AlInCaCl6 in P312, no. 149
functional: DFT (PBEsol)
Hill shear modulus: 6.81 GPa
Young's modulus E in the Hill approximation: 18.33 GPa
C11: 38.43 GPa
C12: 23.84 GPa
C13: 13.81 GPa
C33: 18.39 GPa

SnGa2MgN4 in Pmm2, no. 25
functional: DFT (PBEsol)
Hill shear modulus: 74.95 GPa
Young's modulus E in the Hill approximation: 192.8 GPa
Poisson's ratio from the Hill-averaged bulk and shear moduli: 0.286
longitudinal wave velocity of the polycrystalline aggregate: 6.718 km s⁻¹
polycrystalline transverse sound velocity: 3.676 km s⁻¹

AlZr5 in Cmmm, no. 65
functional: DFT (PBEsol)
Hill shear modulus: 35.35 GPa
Young's modulus E in the Hill approximation: 95.06 GPa
Poisson's ratio from the Hill-averaged bulk and shear moduli: 0.344
longitudinal wave velocity of the polycrystalline aggregate: 4.841 km s⁻¹
polycrystalline transverse sound velocity: 2.358 km s⁻¹
θD from the mean sound velocity: 285.7 K

ZrSi2CGe2 in Imm2, no. 44
functional: DFT (PBEsol)
Hill shear modulus: 24.79 GPa
Young's modulus E in the Hill approximation: 68.51 GPa
Poisson's ratio from the Hill-averaged bulk and shear moduli: 0.382
longitudinal wave velocity of the polycrystalline aggregate: 5.322 km s⁻¹
polycrystalline transverse sound velocity: 2.329 km s⁻¹
θD from the mean sound velocity: 296.3 K

Cs2Pb2BrCl5 in Cm
functional: PET-OMat-S (machine-learned potential)
Hill shear modulus: 6.88 GPa
Young's modulus E in the Hill approximation: 18.16 GPa
highest Gamma-point phonon wavenumber of the calculated cell: 209.5 cm-1
energy of mixing ΔE_mix (reference states: CsPbBr3 and CsPbCl3, both in space group Cmcm): 0.189 meV atom⁻¹
Poisson's ratio from the Hill-averaged bulk and shear moduli: 0.320
longitudinal wave velocity of the polycrystalline aggregate: 2.470 km s⁻¹

Sn2Ni2CuAg3 in Amm2, no. 38
functional: SevenNet-0 (machine-learned potential)
Hill shear modulus: 16.68 GPa
Young's modulus E in the Hill approximation: 47.07 GPa
Poisson's ratio from the Hill-averaged bulk and shear moduli: 0.410
longitudinal wave velocity of the polycrystalline aggregate: 3.425 km s⁻¹
polycrystalline transverse sound velocity: 1.335 km s⁻¹
θD from the mean sound velocity: 177.2 K

ordered Mo3Sn0.5Ge0.5 in Pm-3, no. 200
functional: PET-OMAD-S (machine-learned potential)
Hill shear modulus: 118.5 GPa
Young's modulus E in the Hill approximation: 303.4 GPa
highest Gamma-point phonon wavenumber of the calculated cell: 259.6 cm-1
energy of mixing ΔE_mix (reference states: Mo3Ge and Mo3Sn, both in space group Pm-3n): 18.54 meV atom⁻¹
Poisson's ratio from the Hill-averaged bulk and shear moduli: 0.280
longitudinal wave velocity of the polycrystalline aggregate: 6.144 km s⁻¹

fluorite-type SrCl2 in Fm-3m
functional: DFT (PBEsol)
Hill shear modulus: 15.03 GPa
Young's modulus E in the Hill approximation: 39.89 GPa
C11: 73.03 GPa
C12: 21.01 GPa
C44: 10.20 GPa
Poisson's ratio from the Hill-averaged bulk and shear moduli: 0.327
experiment: shear modulus 14.41 GPa (fluorite, single crystal, 298 K, isotropic Hill average from single-crystal elastic constants, Brillouin scattering), C11 70.2 GPa (195 K, ultrasonic pulse echo), C12 16 GPa (fluorite, single crystal, 300 K, ultrasonic), C44 9.45 GPa (fluorite, single crystal, 300 K, ultrasonic), Poisson's ratio 0.327 (fluorite, 298 K, Hill average of single-crystal constants, Brillouin scattering elastic constants)

ZnCd4SeTe4 in I-4m2, no. 119
functional: Stillinger-Weber (force field)
Hill shear modulus: 21.50 GPa
Young's modulus E in the Hill approximation: 55.91 GPa
C11: 79.61 GPa
C12: 26.53 GPa
C13: 34.64 GPa
C33: 68.68 GPa

ordered GaAs0.8Sb0.2 in I-4m2, no. 119
functional: GFN1-xTB (tight binding)
Hill shear modulus: 26.10 GPa
Young's modulus E in the Hill approximation: 67.79 GPa
C11: 95.08 GPa
C12: 29.54 GPa
C13: 43.50 GPa
C33: 82.01 GPa

In3AlZn2O8 in R-3m, no. 166
functional: SevenNet-0 (machine-learned potential)
Hill shear modulus: 55.56 GPa
Young's modulus E in the Hill approximation: 147.8 GPa
highest Gamma-point phonon wavenumber of the calculated cell: 594.3 cm-1
energy of mixing ΔE_mix (reference states: ZnAl2O4 and ZnIn2O4, both in space group Fd-3m): 51.23 meV atom⁻¹
Poisson's ratio from the Hill-averaged bulk and shear moduli: 0.330
longitudinal wave velocity of the polycrystalline aggregate: 6.035 km s⁻¹

MoTiSi in Fmmm, no. 69
functional: PET-OMAD-S (machine-learned potential)
Hill shear modulus: 96.19 GPa
Young's modulus E in the Hill approximation: 244.5 GPa
Poisson's ratio from the Hill-averaged bulk and shear moduli: 0.271
longitudinal wave velocity of the polycrystalline aggregate: 6.836 km s⁻¹
polycrystalline transverse sound velocity: 3.831 km s⁻¹
θD from the mean sound velocity: 520.4 K